Simulation summary

With GW (G₀W₀@PBE), we obtain for WMoSe2Te2 (P3m1) (remark: doubtful) a calculated Eg of 0.84 eV.
Calculations on Al2PSb (R3m) with GW (G₀W₀@PBE) yield a calculated minimum vertical band gap of 1.100 eV.
Calculations on Cd5SeTe4 (R3m) with DFT-LDA yield a hole eff. mass (directional harmonic avg.) of 0.121 m_0.
Calculations on ZrVS4 (P-3m1) with LDA (VWN) yield a density of states within about 0.4 eV of the Fermi energy of 0.471 states/eV per atom, a spin polarization near EF of 51.25 % and a highest spin moment of any atom of 0.977 μB.
Calculations on ZnNi2O4 spinel with DFT (PBEsol) yield a density of states within about 0.4 eV of the Fermi energy of 0.534 states/eV per atom, a spin polarization near EF of 83.43 % and a highest spin moment of any atom of 0.774 μB.
Calculations on Ge3Si11 (Imm2) with DFT (PBE) yield a calculated Eg of 0.48 eV.
Calculations on SnGe3Se4 (Cmmm) with DFT (PBE) yield a formation energy per atom of -0.26 eV per atom.
With rSCAN, we obtain for an ultrathin sheet of SnO (+2.4% equibiaxial in-plane strain) an ionisation energy of 5.71 eV.
With r2SCAN meta-GGA, we obtain for Rb2TiCl6 (Fm-3m) (same cell size and shape as Rb2ZrCl6) a calculated minimum vertical band gap of 2.509 eV.
With DFT (PBE), we obtain for YPt2Ga2 (I4/mmm) a volume of 18.5 Å^3/atom.
With r2SCAN meta-GGA, we obtain for Sc2H3P3O9 (P63/m) (+0.75% biaxial strain in the (0001) plane) a volume of 14.0 Å^3/atom. In experiments on unstrained Sc2H3P3O9 (P63/m), the volume is 13.52 Å³/atom (293 K, diffraction).
Calculations on Cd2Zn2S3Te (P3m1) with PBE+D3 yield a minimum optical phonon frequency ω_min at the Γ point (imaginary modes negative) of 20.26 1/cm.
Calculations on Al4SbAs3 (P-43m) with PET-OMAD-S+D3(BJ) (machine-learned potential) yield a VRH shear modulus G of 33.98 GPa, an E_VRH of 87.15 GPa, an elastic stiffness coefficient c11 of 96.34 GPa, an elastic stiffness coefficient c12 of 51.98 GPa and an elastic stiffness coefficient c44 of 45.23 GPa.
With DFT (PBEsol), we obtain for TiNbO4 (Cmmm) (remark: doubtful: it includes the strain energy of another functional's geometry) a formation energy per atom of -2.82 eV per atom.
With DFT-LDA, we obtain for moissanite-6H (SiC) (initial structure: P63mc, variant 2) (remark: doubtful: it includes the strain energy of another functional's geometry) an energy relative to the P63mc (form 1) phase of 0.09 meV per atom.
Calculations on Au with r2SCAN meta-GGA yield a bulk modulus K of 155 GPa. In the lab, Au (Fm-3m) shows a bulk modulus of 167 GPa (fcc, ultrasonic).